crystal  space group  expt.  theory  mean atomic volume [A^3/atom]
orthorhombic B$_{2}$O$_{3}$  Pbcn, no. 60  B2O3 (P3121): volume = 9.05 Å³/atom (diffraction)  HSEsol  7.4